With PBEsol, we obtain for LuNi2B2C [No. 139] a magnetic moment per atom of 0.00 μB per atom.

Calculations on 1T-NiTe2 [No. 164] with PBE yield a magnetic moment per atom of 0.00 μB per atom.

With HSE06+D3, we obtain for tetragonal CeC2 (remark: in its own antiferromagnetic order) a magnetic moment per atom of 0.00 μB per atom.

Calculations on La3Se4 [No. 220] with B3LYP yield a magnetic moment per atom of 0.00 μB per atom.

With rev-vdW-DF2, we obtain for TaFe2 [P63/mmc] a magnetic moment per atom of 0.15 μB per atom.

Calculations on tolbachite (CuCl2) [C2/m] with vdW-DF2 (remark: in its own antiferromagnetic order) yield a magnetic moment per atom of 0.00 μB per atom.

With rev-vdW-DF2, we obtain for orthopyroxene MnGeO3 (remark: in its own antiferromagnetic order) a magnetic moment per atom of 0.00 μB per atom.

With optB86b-vdW, we obtain for EuF2 [No. 225] a magnetic moment per atom of 2.33 μB per atom.

Calculations on CaIrO3 [Cmcm] with optB86b-vdW (remark: in its own antiferromagnetic order) yield a magnetic moment per atom of 0.00 μB per atom. Measurements on it find a saturation moment per atom of 0.008 μB (polycrystal, 5 K, SQUID magnetometry).

Calculations on C15 ZrV2 [Fd-3m] with SCAN yield a magnetic moment per atom of 0.28 μB per atom.

With BLYP, we obtain for Li2EuGeS4 [No. 121] (remark: in its own antiferromagnetic order) a magnetic moment per atom of 0.00 μB per atom.

Calculations on GdPt [No. 62] with LDA (remark: in its own antiferromagnetic order) yield a magnetic moment per atom of 0.00 μB per atom. Measurements on it find a net moment of 3.35 μB/atom (at 4.2 K, from the spontaneous magnetisation).

Calculations on CuV2S4 [No. 227] with PBE (remark: in its own antiferromagnetic order) yield a magnetic moment per atom of 0.00 μB per atom.

With optB88-vdW, we obtain for FeAl2O4 [Fd-3m] (remark: in its own antiferromagnetic order) a magnetic moment per atom of 0.00 μB per atom.

With revTPSS, we obtain for Fe2Mo3O8 [P63mc] a magnetic moment per atom of 0.01 μB per atom.

With OFR2, we obtain for beta-FeSe [No. 129] (remark: in its own antiferromagnetic order) a magnetic moment per atom of 0.00 μB per atom.

Calculations on Li3NiCoMnO6 [No. 5] with r2SCAN+D3 (remark: in its own antiferromagnetic order) yield a magnetic moment per atom of 0.00 μB per atom.

Calculations on fcc Ir [Fm-3m] with revPBE yield a magnetic moment per atom of 0.00 μB per atom.

Calculations on gupeiite (Fe3Si) with vdW-DF3-opt2 yield a magnetic moment per atom of 1.22 μB per atom. Measurements on it find a saturation moment per atom of 1.21 μB (D0_3 (AlFe3 type), 6.5 K).

Calculations on CoCO3 [R-3c] with r2SCAN+U (remark: in its own antiferromagnetic order) yield a magnetic moment per atom of 0.00 μB per atom.

With rVV10, we obtain for orthorhombic VIr a magnetic moment per atom of 0.00 μB per atom.

With optB88-vdW, we obtain for Pd2Si [P-62m] a magnetic moment per atom of 0.00 μB per atom.

Calculations on Bi2Fe4O9 [No. 55] with rev-vdW-DF2 (remark: in its own antiferromagnetic order) yield a magnetic moment per atom of 0.00 μB per atom.

With rVV10, we obtain for Heusler Cu2NiSn a magnetic moment per atom of 0.00 μB per atom.